We ran PET-OMat-S (machine-learned potential) on trigonal ordered MnSe0.5Te0.5 [No. 156] (remark: not the ground state) and found that its bulk modulus B0 is 35 GPa.
As measured, unstrained LiMn4O8 (P213) has a volume of 10.42 Å³/atom (293 K, diffraction). We ran PBEsol on rhombohedral LiMn4O8 [No. 166] (+2% axial strain in the [0001] direction) and found that its V/N is 10.8 A^3/atom.
When rhombohedral C2HfSi [No. 160] (+1.5% [1-100] uniaxial strain, lateral dimensions fixed) is calculated with r2SCAN, the reciprocal of the direction-averaged inverse hole effective mass is 1.063 m0.
When HgSe (F-43m) is measured, the band gap is 0.0 eV (zero-gap material). We ran PBEsol on cinnabar-type mercuric selenide and found that its theoretical band-gap energy is 0.49 eV.
When cubic Cd3In [No. 221] (in the Ag3In lattice) is calculated with PET-OMat-S (machine-learned potential), the polycrystalline longitudinal sound velocity is 4.115 km s⁻¹, the aggregate shear-wave velocity VS is 1.615 km s⁻¹ and the Debye temperature derived from elastic moduli is 204.3 K.
When monoclinic CN5Nb2Zr4 [No. 6] (biaxial ε∥ = +1%, (100) plane) is calculated with SevenNet-l3i5 (machine-learned potential), the energy difference ΔE with respect to the unstrained lattice is 2.946 meV atom⁻¹ and the half-trace of the in-plane stress tensor (compression negative) is 3.862 GPa.
We ran CHGNet 0.3.0 (machine-learned potential) on cubic HfOS (hafnium oxysulfide) [No. 198] and found that its Voigt–Reuss–Hill shear modulus is 20.37 GPa, its VRH Young's modulus is 57.19 GPa, its elastic constant C11 is 111.9 GPa, its elastic constant C12 is 92.66 GPa, its elastic constant C44 is 33.47 GPa and its isotropic Poisson ratio (VRH) is 0.404.
We ran HSE06 on a two-dimensional crystal of As2Se2SnTe2 (remark: doubtful) and found that its VBM depth below vacuum is 4.86 eV.
When kesterite-type CNTS is calculated with PBEsol, the net spin moment is 0.07 μB per atom.
We ran PBEsol on rhombohedral NbO8Zr3 [No. 166] (at 2.5 GPa) and found that its a-axis lattice constant is 3.554 Å, its unit cell dimension c is 34.74 Å, its crystal density is 6.483 g/cc, its mean NN distance is 2.160 Å, its shortest bond length from Zr to its first coordination sphere is 2.180 Å and its distance from Zr to its farthest first-shell neighbor is 2.206 Å.
We ran LDA on a two-dimensional crystal of HfPtSe10 and found that its mean NN distance is 2.525 Å, its thickness d from the bottommost to the topmost atom is 4.291 Å, its a-axis lattice constant is 3.511 Å, its length of lattice vector b is 14.44 Å and its mean Pt-site bond distance (CN = 8) is 2.768 Å.
When orthorhombic BaO6PbZr2 [No. 25] is calculated with PBE, the theoretical band-gap energy is 3.36 eV.